Simulation summary

* Cu₂Cd₅ (P6₃/mmc), uniaxial [0001] strain of +1.5%: PBE+D3(BJ) calculated VBM–CBM gap 0.00 eV
* TiPdSi₂ (Pmc2₁), under biaxial strain of +1% in the (100) plane: DFT-r2SCAN electronic density of states near the Fermi level (within about 0.2 eV) 0.367 states/eV per atom
* AuTlAsCl (P3m1), under 1 GPa pressure: rev-vdW-DF2 cell volume per atom 29.8 Å^3/atom
* Mo₂SSe₃ (P3̄m1): PBE+D3(BJ) cell volume per atom 19.1 Å^3/atom
* VPtSe2Te2 (Pm): r2SCAN+D3(BJ) (remark: doubtful) electronic density of states near the Fermi level (within about 0.2 eV) 0.205 states/eV per atom, near-EF spin polarization 46.42 %
* chalcopyrite copper gallium diselenide (I4̄2d), uniaxial [110] strain of +1%: DFT-PBEsol cell volume per atom 21.6 Å^3/atom; vs measured: unstrained CuGaSe2 (I-42d): volume 21.76 Å³/atom (293 K, diffraction)
* LiCuS2 (Pnnm): DFT-PBEsol mass per unit volume 3.496 g/cm³, mean nearest-neighbor separation 2.303 Å, unit-cell parameter a 5.834 Å, cell length b 6.515 Å, c 3.364 Å, average nearest-neighbor distance at the 4-coordinate Cu site 2.224 Å
* SnZnS2 (P4/mmm): DFT-PBEsol electronic density of states near the Fermi level (within about 0.2 eV) 0.223 states/eV per atom
* TcN (F-43m): DFT-PBEsol electronic density of states near the Fermi level (within about 0.2 eV) 0.635 states/eV per atom, average electron speed at the Fermi level 2.476 10⁵ m/s
* rock-salt VC (Fm-3m): WC elastic stiffness constant C44 197.2 GPa, VRH Poisson's ratio 0.218, polycrystalline P-wave velocity 10.27 km s⁻¹, polycrystalline shear wave velocity 6.162 km s⁻¹, Debye temperature from elastic wave velocities 983.9 K; vs measured: Poisson's ratio 0.22 (298 K)
* Ge₃Si (P6₃mc), [0001]–[11̄00] shear strain: +1.5%: DFT-PBEsol strain energy Es 0.658 meV per atom, shear stress 0.648 GPa
* HfZrN2 (P4/mmm), -2% biaxial strain in the (001) plane: DFT-PBEsol min. optical phonon freq. at Γ (imag. as negative) 181.8 cm⁻¹
* rutile SnO2 (P42/mnm): DFT-PBE harmonic mean of the directional hole effective masses 1.462 m_e
* Al₃P₂Sb (P3m1): PET-OMAD-S+D3(BJ) (machine-learned potential) formation energy per atom -0.29 eV/atom
* Nb₆Fe₈Ni₈Si₇ (Fm3̄m): DFT-PBE formation energy per atom -0.50 eV/atom
* Pb₃HgNbP₄ (P4̄3m), under 8 GPa pressure: DFT-r2SCAN cell volume per atom 25.6 Å^3/atom
* Pd₃Ir₃GeSi₂ (P6̄): DFT-PBEsol electronic density of states near the Fermi level (within about 0.2 eV) 0.668 states/eV per atom
* GePb2C2Sn (P3m1): rev-vdW-DF2 mass per unit volume 7.790 g/cm³, mean nearest-neighbor separation 2.330 Å, unit-cell parameter a 3.946 Å, c 9.956 Å, avg. 1NN shell distance (Pb site) 2.380 Å
* nickel (Ni) (Fm3̄m): RPBE bulk modulus K 182 GPa; vs measured: bulk modulus 186 GPa (isothermal)
* Y₂ScInN₄ (R3m), under biaxial strain of -1.5% in the (0001) plane: DFT-PBEsol (remark: doubtful) orientationally averaged electronic relative permittivity εr,∞ 10.31, directionally averaged long-wavelength refractive index 3.211
* Ni4In7Sb (R3m): SevenNet-0 (machine-learned potential) bulk modulus K 77 GPa
* LiMgH₂ (P4/mmm), under 10 GPa pressure: r2SCAN+D3(BJ) cell volume per atom 9.5 Å^3/atom
* β-copper(I) selenide: DFT-PBE formation energy per atom 0.01 eV/atom; vs measured: formation enthalpy -55 kJ/mol, or -0.19 eV/atom (α cubic)
* sodium antimonite (NaSbO₂) (P4mm), under biaxial strain of -2% in the (110) plane: HSE06@PBE (remark: doubtful: the k-points may have missed a band edge, or a crossing of bands) calculated VBM–CBM gap 1.68 eV